Calculated properties

When PbCl2 (space group Fm-3m) is calculated with r2SCAN+rVV10, the mean atomic volume is 28.1 A^3/atom. As measured, PbCl2 (Pnma) has a volume of 25.91 Å³/atom (diffraction).
We ran r2SCAN on UHfZr₂N₄ (space group R3m) and found that its mean atomic volume is 12.6 A^3/atom.
We ran r2SCAN on Y₁₆NiW₇O₄₈ (space group P1) and found that its mean atomic volume is 12.9 A^3/atom.
When Li2Si2O5 (space group Ccc2) is calculated with r2SCAN, the mean atomic volume is 11.3 A^3/atom. Experimentally, it has a volume of 11.23 Å³/atom (293 K, diffraction).
When Fe3Co2 (space group I4/mmm) is calculated with r2SCAN, the mean atomic volume is 11.5 A^3/atom.
When AgGaTe2 (space group I-42d) is calculated with r2SCAN+rVV10, the mean atomic volume is 30.1 A^3/atom. Experiment gives AgGaTe2 (I-42d) a volume of 29.51 Å³/atom (diffraction).
When CaGd₄O₇ (space group P1̄) is calculated with r2SCAN, the mean atomic volume is 14.9 A^3/atom.
When La₅Bi₃ (space group P6₃/mcm) is calculated with PBEsol, the mean atomic volume is 33.0 A^3/atom.
We ran r2SCAN on Y5SbTe4 (space group I4/mmm) and found that its mean atomic volume is 29.5 A^3/atom.
When CaCu₃Ru₄O₁₂ (space group Im3̄) is calculated with r2SCAN, the mean atomic volume is 10.2 A^3/atom. Experiment gives it a volume of 10.25 Å³/atom (diffraction).
We ran r2SCAN+rVV10 on P4S5 (space group P21) and found that its mean atomic volume is 23.8 A^3/atom. As measured, P4S5 (P21/m) has a volume of 23.20 Å³/atom (diffraction).
When CdAsO₂Cl (space group P2₁/m) is calculated with r2SCAN+rVV10, the mean atomic volume is 16.6 A^3/atom.
When Mn₃Ni₅ (space group P4/mmm) is calculated with r2SCAN, the mean atomic volume is 11.5 A^3/atom.
We ran r2SCAN+rVV10 on Ag₂CdSiTe₂S₂ (space group C2) and found that its mean atomic volume is 25.9 A^3/atom.
We ran r2SCAN on ZnAs (space group Pbca) and found that its mean atomic volume is 19.4 A^3/atom. Measurements on ZnAs (Pbca) find a volume of 19.49 Å³/atom (300 K, diffraction).
We ran r2SCAN on CuMg₇(O₂)₈ (space group P1̄) and found that its mean atomic volume is 9.4 A^3/atom.